| Compound | Symmetry | Case | Method | Remark | Result | measured |
|---|---|---|---|---|---|---|
| hcp argon | P6_3/mmc | - | r2SCAN+D3(BJ) | doubtful | harmonic mean of the directional hole effective masses 3.018 m0 | - |
| KNbO3 | Pm-3m | at 12 GPa | HSE06+BSE | - | refractive index at λ = 589 nm from the Bethe–Salpeter equation 2.546 | KNbO3 (Amm2) at ambient pressure: refractive index 2.2 (single crystal, at 633 nm) |
| V7Ge | Pm-3 | - | WC | - | density of states within about 0.2 eV of the Fermi energy 0.957 states/eV per atom | - |
| CuTeBiSe | R3m | - | HSE | - | calculated minimum direct energy gap 1.489 eV | - |
| α-CF4 | C2/c | at 1.5 GPa | DFT-LDA | - | average electron effective mass 1.34 m0 | - |
| HfZrTi2Te8 | P2/m | uniaxially strained by -0.75% along [100] | r2SCAN+D3(BJ) | - | longest Zr–X distance (X = first-shell neighbor) 2.879 Å; mean strain normal to the load axis 0.166 % | - |
| chalcopyrite copper aluminum disulfide | I-42d | (001) in-plane biaxial strain of -0.5% | PET-MAD-S 1.6 (machine-learned potential) | - | mean atomic volume 18.3 Å³ per atom | unstrained CuAlS2 (I-42d): volume 18.38 Å³/atom (diffraction) |
| N (nitrogen) | P-1 | uniaxially strained by -1.5% along [010] | DFT-LDA | - | average electron effective mass 1.34 m0 | - |
| Fe4Pt6CoNi | P4/mmm | P = 4 GPa | HSE | - | magnetic moment 1.52 Bohr magnetons per atom | - |
| Ca2ZnSn2 | C2/m | - | SevenNet-l3i5 (machine-learned potential) | - | lowest Γ-point phonon frequency excluding acoustic modes (imaginary reported as negative) 40.16 cm^-1 | - |
| HfSi | Fm-3m | - | HSE | doubtful: it includes the strain energy of another functional's geometry | enthalpy of formation -0.62 eV atom⁻¹ | HfSi (Pnma): formation enthalpy -34 kcal/mol, or -0.737 eV/atom (298 K, listed as formation energy) |
| Re3Ru | Imm2 | - | r²SCAN | - | mean atomic volume 14.4 Å³ per atom | - |
| AgAl4 | R-3m | - | GGA-PBEsol | - | calculated bandgap energy 0.00 eV | - |
| W6PtNi | P4/mmm | - | MACE-MPA-0 (machine-learned potential) | - | bulk modulus B 292 GPa | - |
| Zr2FeAl3 | P6_3/mmc | - | PBEsol+DMFT | not the ground state | calculated bandgap energy 0.00 eV | - |
| BaLuCuFeO5 | P4mm | uniaxially strained by +1.5% along [110] | r²SCAN | not the ground state | calculated bandgap energy 0.00 eV | - |
| HfNiGe | P21/m | - | r²SCAN | - | mean atomic volume 15.0 Å³ per atom | - |
| La3Y2ScO9 | P3m1 | - | GGA-PBEsol | doubtful | harmonic mean of the directional hole effective masses 4.875 m0 | - |
| TiZnAu | I4mm | - | mTASK | - | calculated bandgap energy 0.00 eV | - |
| InB3As4 | Cm | - | r²SCAN | - | enthalpy of formation 0.27 eV atom⁻¹ | - |
| Li3SbS4 (lithium thioantimonate) | I4/mmm | P = 1.5 GPa | r²SCAN | doubtful: the average over energy may be far from the value at the Fermi level itself, and can even change the other way | density of states within about 0.2 eV of the Fermi energy 0.459 states/eV per atom | - |
| VOF2 | Imm2 | spins parallel | DFT-LDA | - | mean atomic volume 11.1 Å³ per atom | - |
| Al2W2O7 | C2/m | lattice parameters set to Al2Hf2O7 values | GGA-PBEsol | - | density of states within about 0.4 eV of the Fermi energy 0.513 states/eV per atom | - |
| Rh2ZnCoBi8 | I4/mmm | - | HSE | - | lowest Γ-point phonon frequency excluding acoustic modes (imaginary reported as negative) 41.88 cm^-1 | - |
| η-uranium trioxide | - | [100], [010] shear strain component = +1.8% | GGA-PBEsol | - | ΔE vs. the undeformed cell 1.472 meV atom⁻¹; shearing stress (τ) 1.988 GPa | - |
| Zr2TiS6 | P-31m | P-31m ordered phase, 33% dissimilar pairs | vdW-DF3-opt1 | doubtful: it includes the strain energy of another functional's geometry | total energy minus that of the P-31m configuration in which 67% of pairs are unlike 3.345 meV atom⁻¹ | - |
| Sc5Ru4Ga | P4/mmm | - | r²SCAN | - | enthalpy of formation -0.64 eV atom⁻¹ | - |
| MgAlInGeO6 | R3 | - | HSE | - | enthalpy of formation -2.31 eV atom⁻¹ | - |
| As2Se3 | - | sheet, +2.4% biaxial strain in its plane | r²SCAN | - | ionization energy 5.40 eV | - |
| Ga6IrTeSe | P-62c | - | BEEF-vdW | doubtful: it includes the strain energy of another functional's geometry | enthalpy of formation -0.14 eV atom⁻¹ | - |
| Ca2UAs2O10 | C2/m | - | GGA-PBEsol | - | mean atomic volume 13.7 Å³ per atom | - |
| Mg2PbHg4Te7 | R3m | - | HSE | - | density 6.351 g/cm3; nearest-neighbor distance averaged over all atoms 2.845 Å; unit cell dimension a 4.641 Å; lattice constant c 82.06 Å; Pb-site bond length averaged over the 4 nearest neighbours 3.142 Å | - |